Computed values

K2S [Fm-3m] by PBEsol → bulk modulus 20 GPa
rock-salt NaF [Fm-3m] by PBEsol → lattice constant a 4.628 Å, density 2.813 g/cm³, mean distance to the nearest neighbour 2.314 Å, mean distance from Na to its 6 nearest neighbours 2.314 Å [observed: a = 4.623 Å (fcc, 298 K), density = 2.79 g/cm³ (293 K)]
Al3PAsSb [Imm2] by PBEsol → lattice constant a 4.084 Å, lattice constant b 4.086 Å, lattice constant c 17.27 Å, density 3.557 g/cm³, mean distance to the nearest neighbour 2.468 Å
zinc-blende boron phosphide [F-43m], +2.4% biaxial strain in the (001) plane, other dimensions held by PBEsol → mean distance to the nearest neighbour 1.990 Å, shortest distance from B to its first shell of neighbours 1.990 Å, longest distance from B to its first shell of neighbours 1.990 Å
half-Heusler titanium nickel tin [F-43m], at 2.5 GPa by WC → hole mass (harmonic mean over directions) 0.918 m_e
NaCl-type cesium iodide by LDA → volume 52 Å³/atom [observed: CsI (Pm-3m): volume = 47.62 Å³/atom (diffraction)]
InP (indium(III) phosphide), +0.75% uniaxial strain along [001] by LDA → calculated smallest direct gap 0.567 eV [observed: unstrained InP (cubic (-43m), F-43m): band gap = 1.35 eV]
D019 ZrNi3 [P63/mmc] by EAM (force field) → volume 13 Å³/atom [observed: volume = 13.13 Å³/atom (diffraction)]